* trigonal ordered SnS$_{1.25}$Se$_{0.75}$ [P3m1, #156], -1.5% (0001) biaxial strain: PBE+D3(BJ) lattice constant a 3.674 angstrom, lattice constant c 23.93 angstrom, calculated density 5.178 g/cm^3, mean nearest-neighbour (NN) spacing 2.619 angstrom, d$_{min}$(S–first shell) 2.583 angstrom, longest center-to-vertex distance in the S coordination polyhedron 2.589 angstrom
* monoclinic ZrTi$_2$PdSi$_4$ [Pm, #6]: PBEsol lattice constant a 4.950 angstrom, b-axis length 3.670 angstrom, lattice constant c 6.801 angstrom, calculated density 5.454 g/cm^3, mean nearest-neighbour (NN) spacing 2.473 angstrom, angle β between the conventional lattice vectors a and c 90.69 °
* NbW2MoS8 [Pmm2], +1% biaxial strain in the (010) plane: PBE+D3(BJ) lattice constant a 3.223 angstrom, b-axis length 11.93 angstrom, lattice constant c 5.589 angstrom, calculated density 6.281 g/cm^3, mean nearest-neighbour (NN) spacing 2.416 angstrom, d$_{min}$(S–first shell) 2.408 angstrom
* tetragonal VIr$_4$B$_2$P [I4/mcm, #140]: PBE lattice constant a 6.174 angstrom, lattice constant c 10.21 angstrom
* rhombohedral ZrAgTeSe [R3m, #160]: PBEsol lattice constant a 3.776 angstrom, lattice constant c 22.16 angstrom, calculated density 7.387 g/cm^3, mean nearest-neighbour (NN) spacing 2.798 angstrom, d$_{min}$(Te–first shell) 2.903 angstrom, longest center-to-vertex distance in the Te coordination polyhedron 2.971 angstrom
* trigonal VSn$_2$S$_5$Se [P3m1, #156], under uniaxial strain of -1.6% in the [1$\bar{1}$00] direction: rev-vdW-DF2 lattice constant a 3.546 angstrom, lattice constant c 17.63 angstrom, calculated density 4.518 g/cm^3, mean nearest-neighbour (NN) spacing 2.514 angstrom, d$_{min}$(Sn–first shell) 2.550 angstrom, longest center-to-vertex distance in the Sn coordination polyhedron 2.569 angstrom
* 1T-tin diselenide [P$\bar{3}$m1, #164], -1% (0001) biaxial strain: PBE+D3(BJ) lattice constant a 3.803 angstrom, lattice constant c 6.074 angstrom, calculated density 6.038 g/cm^3, mean nearest-neighbour (NN) spacing 2.721 angstrom, d$_{min}$(Sn–first shell) 2.721 angstrom, longest center-to-vertex distance in the Sn coordination polyhedron 2.721 angstrom [experiment: unstrained SnSe2 (P-3m1): a = 3.81, c = 6.14 Å (single crystal); unstrained SnSe2 (trigonal, P-3m1): density = 6.01 g/cm³]
* orthorhombic Au$_2$CuInSn$_4$ [Pmn2$_1$, #31], at p = 1.5 GPa: PBEsol lattice constant a 4.410 angstrom, b-axis length 10.69 angstrom, lattice constant c 7.635 angstrom, calculated density 9.664 g/cm^3, mean nearest-neighbour (NN) spacing 2.714 angstrom, d$_{min}$(Sn–first shell) 2.746 angstrom
* monoclinic CeHf$_3$Si$_4$ [Pm, #6], under uniaxial strain of -0.5% in the [100] direction: r2SCAN lattice constant a 5.339 angstrom, b-axis length 3.810 angstrom, lattice constant c 7.204 angstrom, calculated density 8.931 g/cm^3, mean nearest-neighbour (NN) spacing 2.612 angstrom, d$_{min}$(Ce–first shell) 2.821 angstrom
* Gd3Ir6In5 [Immm]: PBE+U lattice constant a 4.617 angstrom, b-axis length 9.604 angstrom, lattice constant c 13.20 angstrom
* rhombohedral Zn$_2$TiSnO$_6$ [R3, #146]: PBEsol lattice constant a 5.190 angstrom, lattice constant c 13.82 angstrom, calculated density 6.078 g/cm^3, mean nearest-neighbour (NN) spacing 1.953 angstrom, d$_{min}$(Zn–first shell) 1.965 angstrom, longest center-to-vertex distance in the Zn coordination polyhedron 2.237 angstrom
* monoclinic ordered Ge$_{0.25}$Si$_{0.75}$O$_2$ [C2/m, #12]: PBE lattice constant a 8.583 angstrom, b-axis length 5.495 angstrom, lattice constant c 4.303 angstrom, calculated density 4.661 g/cm^3, mean nearest-neighbour (NN) spacing 1.787 angstrom, angle β between the conventional lattice vectors a and c 90.50 °
* monoclinic SnWO$_5$ [Cm, #8], at p = 5 GPa: r2SCAN lattice constant a 12.34 angstrom, b-axis length 7.092 angstrom, lattice constant c 7.090 angstrom, calculated density 7.382 g/cm^3, mean nearest-neighbour (NN) spacing 1.917 angstrom, d$_{min}$(W–first shell) 1.807 angstrom
* hexagonal Sc$_2$H$_3$P$_3$O$_9$ [P6$_3$/m, #176], +2.4% (0001) biaxial strain: PBE lattice constant a 8.748 angstrom, lattice constant c 7.765 angstrom, calculated density 2.129 g/cm^3, mean nearest-neighbour (NN) spacing 1.552 angstrom, d$_{min}$(O–first shell) 1.532 angstrom, longest center-to-vertex distance in the O coordination polyhedron 1.558 angstrom [experiment: unstrained Sc2H3P3O9 (P63/m): a = 8.306, c = 7.697 Å (293 K, diffraction)]
* orthorhombic PtNiSi$_2$ [Pmn2$_1$, #31], under uniaxial strain of +1% in the [100] direction: PBEsol lattice constant a 3.532 angstrom, b-axis length 5.317 angstrom, lattice constant c 5.739 angstrom, calculated density 9.550 g/cm^3, mean nearest-neighbour (NN) spacing 2.347 angstrom, d$_{min}$(Ni–first shell) 2.352 angstrom
* orthorhombic ordered SrHf$_{0.5}$Zr$_{0.5}$O$_3$ [Pmm2, #25]: PBEsol lattice constant a 4.105 angstrom, b-axis length 8.216 angstrom, lattice constant c 4.144 angstrom, calculated density 6.427 g/cm^3, mean nearest-neighbour (NN) spacing 2.166 angstrom, d$_{min}$(O–first shell) 2.011 angstrom